ordered Mg0.5Zn0.5Te (11-20) in R3m, film 4.4 angstroms in thickness / DFT-PBEsol / surface energy γ 0.3 J m-2
Sn2GeZnO4 in Pm, nanosheet, 2-layer / HSE06@PBE (remark: doubtful) / CBM depth below vacuum 2.6 eV
ZnHgSeTe in P3m1 / DFT-r2SCAN / cell volume per atom 29 Å³/atom
W3NbB4 in Amm2, substitutional nitrogen impurity at the boron site (N_B) (site 3 of 3), site fraction 1/12 / DFT-PBE / mean density of states in a window of roughly ±0.4 eV centred on EF 0.368 states/eV per atom
Ge2STe in Cm, (010) surface, 4.0 Å film / DFT-PBE / calculated energy band gap 1.0 eV
Tl4KCs3O4 in P1 / DFT-PBEsol / average high-frequency dielectric constant 5.179 / long-wavelength refractive index n∞ averaged over polarisation directions 2.276
mercury(II) sulfide (10-10) in P6_3mc, film 10.8 angstroms in thickness / DFT-PBEsol / mean distance to the closest neighbouring atom 2.426 Å / separation of the film's two opposite outermost atomic planes 10.72 Å / minimum atomic pair distance r_min 2.322 Å
HgCdAg2As2S6 in P1 / r2SCAN+D3(BJ) (remark: doubtful: it includes the strain energy of another functional's geometry) / heat of formation -0.3 eV atom⁻¹
A-lanthanum(III) oxide, neutral vacant oxygen site (Va_O) (6-fold site), La-rich chemical potentials, 30 atoms per supercell, biaxial ε∥ = +1.5% in (0001) / DFT (LDA) (remark: doubtful: it includes the strain energy of another functional's geometry) / defect formation enthalpy ΔHf 0.5 eV
MnHgTe2 in R3m, (11-20) surface, 9.1 Å film / DFT-PBE (remark: not the ground state) / total magnetic moment per atom 1.2 Bohr magnetons per atom
lanthanum hexaboride in Pm-3m, substitutional barium impurity at the lanthanum site (Ba_La), site fraction 1/8 / DFT-PBEsol / ΔE_sub 0.8 eV
ordered Sn0.25Si0.75C in P-43m / DFT-r2SCAN / hole effective mass (harmonic mean over directions) 0.599 m_e / highest zone-center phonon frequency of the computed cell 806.7 cm⁻¹ / energy of mixing ΔE_mix (reference states: SnC and SiC, both in space group F-43m) 103.9 meV per atom
AlInZnO4 in Imma, substitutional cadmium impurity at the indium site (Cd_In), site fraction 1/4 / DFT-r2SCAN / total spin moment ms of the cell 1 Bohr magnetons / largest single-site spin moment (m_max) 0.163 Bohr magnetons
K4NaCl5 in Immm, (010) surface, 9.2 Å film / DFT (LDA) (remark: doubtful: it includes the strain energy of another functional's geometry) / surface energy γ 0.2 J m-2
PbGe (11-20) in R-3m, film 5.1 angstroms in thickness / DFT (LDA) / surface energy γ 0.5 J m-2
CdZn4S5 in Cm, neutral Zn vacancy (site 1 of 4), 30-atom cell / DFT-PBE / average outward relaxation of the first-neighbor shell around the defect -0.036 Å / largest displacement of a host atom 0.204 Å
FeB-type HfSi in Pnma, (100) surface, 3.4 Å film / RPBE / calculated energy band gap 0.0 eV
CrPCl in P3m1 / rev-vdW-DF2 / largest single-site spin moment (m_max) 2.346 Bohr magnetons
In2AuAgO4 (11-20) in P-6m2, film 6.6 angstroms in thickness / MACE-MPA-0 (machine-learned potential) / surface energy γ 0.7 J m-2
CuSnO2 in P4mm, nanosheet, 2-layer / DFT (LDA) (remark: doubtful) / mean density of states in a window of roughly ±0.2 eV centred on EF 0.297 states/eV per atom
BeTiB in P-6m2, (11-20) surface, 6.6 Å film / PET-OMAD-S (machine-learned potential) / surface energy γ 3.4 J m-2
Mo3WSe4Te4 in P3m1, neutral tungsten antisite on the molybdenum site (W_Mo) (site 3 of 3), 36-atom supercell, referenced to the pure elements / PET-MAD-S 1.6 (machine-learned potential) (remark: doubtful: it includes the strain energy of another functional's geometry) / defect formation enthalpy ΔHf 0.6 eV
Mo2WZr3N6 in P1 / DFT-PBEsol / mean density of states in a window of roughly ±0.4 eV centred on EF 0.264 states/eV per atom
ordered CdSe0.5Te0.5 (11-20) in P3m1, film 4.5 angstroms in thickness / MS2 / CBM depth below vacuum 3.5 eV
ordered Hf0.5Zr0.5N in I4_1/amd, neutral zirconium antisite on the hafnium site (Zr_Hf), 32 atoms per supercell / DFT-r2SCAN / mean density of states in a window of roughly ±0.4 eV centred on EF 0.302 states/eV per atom
Ge5SiC2 in P3m1, (11-20) surface, 5.4 Å film / r2SCAN+D3(BJ) / mean density of states in a window of roughly ±0.2 eV centred on EF 0.402 states/eV per atom
SnGeSeTe (010) in R3m, film 8.4 angstroms in thickness / optB88-vdW / ionization potential (IP) 4.9 eV
bcc metallic silver / EAM (force field) / cell volume per atom 18 Å³/atom; vs lab value: Ag (Fm-3m): volume = 17.05 Å³/atom (293 K, diffraction)
WC-type NbN in P-6m2, (11-20) surface, 5.9 Å film / DFT-PBE (remark: doubtful: it includes the strain energy of another functional's geometry) / surface energy γ 2.8 J m-2
GaAlN2 in P3m1, (11-20) surface, 7.9 Å film / PET-OMAD-S (machine-learned potential) / surface energy γ 2.1 J m-2
Al2YLaO6 in R32, neutral vacant lanthanum site (Va_La), 40 atoms per supercell / DFT-PBE / calculated largest gap near EF 4.616 eV / calculated HOMO-LUMO gap 0.000 eV
Sb3GaSe3STe2 in Cm / r2SCAN+D3(BJ) / cell volume per atom 28 Å³/atom